At the rev-vdW-DF2 level, a free-standing 2D crystal of orthorhombic germanium monosulfide (5-layer stack) shows an electron affinity (EA) of 3.83 eV. As measured, GeS (Pnma) has an electron affinity of 4.11 eV (photoemission ionisation energy minus band gap).

At the LDA level, a free-standing 2D crystal of Sb2Se3 (antimony selenide) (Pnma, orthorhombic) (layer number N = 1) shows a hole eff. mass (directional harmonic avg.) of 0.567 m_0.

At the PBEsol level, Rb2ClF (P4/mmm, tetragonal) shows an average electron effective mass of 0.46 m_0.

At the r²SCAN+rVV10 level, Ni3TeO6 (R3) (remark: not the ground state) shows a maximum site-projected spin moment of 1.653 Bohr magnetons. In the lab, Ni3TeO6 (R3) shows an ordered moment of 2.03 μB (for Ni, neutron powder diffraction).